crystal & symmetry & system & functional & remark & volume [Å³/atom] & measured \\
\hline
ordered In0.5Al0.5As0.5Sb0.5 & R3m & -1% axial strain in the [0001] direction & DFT (r2SCAN) & - & 28.7 & - \\
Cs3ScBr6 & Fm-3m & - & PET-OMAD-S (machine-learned potential) & - & 41.8 & - \\
ordered In0.75Ga0.25Se & I-42m & - & PET-OMat-S (machine-learned potential) & - & 27.9 & - \\
HfNb4N5 & Immm & - & DFT-PBEsol & - & 10.7 & - \\
Ga3PAs2 & P3m1 & at 2 GPa & PET-OMat-S (machine-learned potential) & - & 22.1 & - \\
SnGeTe2 & R-3m & - & PET-OMAD-S (machine-learned potential) & - & 28.2 & - \\
chloromagnesite (MgCl2) & - & under an applied pressure of 4 GPa & MACE-MPA-0+D3(BJ) (machine-learned potential) & - & 19.8 & MgCl2 (R-3m) at ambient pressure: volume 21.88 Å³/atom (diffraction) \\
ordered W0.5Mo0.5Se2 & P-6m2 & - & r2SCAN+rVV10 & - & 20.7 & - \\
ordered In1.5Al0.5O3 & R3 & - & PET-OMat-S (machine-learned potential) & - & 12.0 & - \\
Co7Mo3W3 & R3m & +2% axial strain in the [0001] direction & EAM (force field) & - & 13.7 & - \\
WS3 & Pm-3m & biaxial ε_∥ = +4.5%, (001) plane & DFT (r2SCAN) & - & 27.3 & - \\
Cr2Si & P-3m1 & - & DFT-PBE & doubtful & 11.9 & - \\